| Formula | Symmetry | Method | Result | measured |
|---|---|---|---|---|
| cesium thallium iodide Cs$_{2}$TlI$_{3}$ | Immm, no. 71 | HSE06 hybrid DFT | calculated min. direct gap 4.13 eV; bandgap calculated with spin–orbit coupling (SOC) 3.61 eV; calculated minimum direct band gap with spin-orbit coupling 3.67 eV | - |
| C6H6B2O4F2 | P-1 | r2SCAN+rVV10 | calculated min. direct gap 3.05 eV | - |
| barium lanthanum sulfide BaLa$_{2}$S$_{4}$ | Pnma, no. 62 | HSE06 hybrid DFT | calculated min. direct gap 2.73 eV; bandgap calculated with spin–orbit coupling (SOC) 2.71 eV | - |
| barium strontium antimonide Ba$_{2}$SrSb$_{2}$ | P-3m1, no. 164 | HSE06 hybrid DFT | calculated min. direct gap 1.10 eV; bandgap calculated with spin–orbit coupling (SOC) 0.71 eV; calculated minimum direct band gap with spin-orbit coupling 1.08 eV | - |
| lead protactinium fluoride PbPaF$_{7}$ | P2$_{1}$/m, no. 11 | HSE06 hybrid DFT | calculated min. direct gap 5.28 eV; bandgap calculated with spin–orbit coupling (SOC) 5.06 eV; calculated minimum direct band gap with spin-orbit coupling 5.06 eV | - |
| C12H12BiCl3N2 | P-1 | HSE06 hybrid DFT | calculated min. direct gap 4.31 eV; bandgap calculated with spin–orbit coupling (SOC) 3.91 eV; calculated minimum direct band gap with spin-orbit coupling 3.96 eV | - |
| Ba3Bi2 | R-3c | r2SCAN+rVV10 | calculated min. direct gap 1.01 eV; bandgap calculated with spin–orbit coupling (SOC) 0.62 eV | - |
| Sb$_{2}$TeCl | R-3m, no. 166 | HSE06 hybrid DFT | calculated min. direct gap 0.15 eV; bandgap calculated with spin–orbit coupling (SOC) 0.00 eV | - |
| strontium cobalt ruthenium oxide SrCoRuO$_{5}$ | C2/c, no. 15 | HSE06 hybrid DFT | calculated min. direct gap 1.99 eV | - |
| platinum gold fluoride PtAuF$_{6}$ | P-1, no. 2 | HSE06 hybrid DFT | calculated min. direct gap 2.75 eV; bandgap calculated with spin–orbit coupling (SOC) 2.39 eV | - |
| NaSrVO4 | P21/c | HSE06 hybrid DFT | calculated min. direct gap 5.44 eV; bandgap calculated with spin–orbit coupling (SOC) 5.44 eV | - |
| ordered ZnW$_{0.5}$Mo$_{0.5}$O$_{3}$ | P2$_{1}$/c, no. 14 | HSE06 hybrid DFT | calculated min. direct gap 1.31 eV | - |
| C9H14O5 | P21 | HSE06 hybrid DFT | calculated min. direct gap 6.17 eV; bandgap calculated with spin–orbit coupling (SOC) 6.16 eV | - |
| barium niobium oxide Ba$_{4}$Nb$_{2}$O$_{9}$ | P-3m1, no. 164 | HSE06 hybrid DFT | calculated min. direct gap 4.54 eV; bandgap calculated with spin–orbit coupling (SOC) 4.49 eV | - |
| NaSrBiCl₆ | P3̄1c | HSE06 hybrid DFT | calculated min. direct gap 5.13 eV; bandgap calculated with spin–orbit coupling (SOC) 4.00 eV; calculated minimum direct band gap with spin-orbit coupling 4.00 eV | - |
| Ag$_{3}$AsO$_{4}$ | C2/c, no. 15 | HSE06 hybrid DFT | calculated min. direct gap 1.80 eV; bandgap calculated with spin–orbit coupling (SOC) 1.29 eV | Ag3AsO4 (P-43n): band gap 1.6 eV (powder) |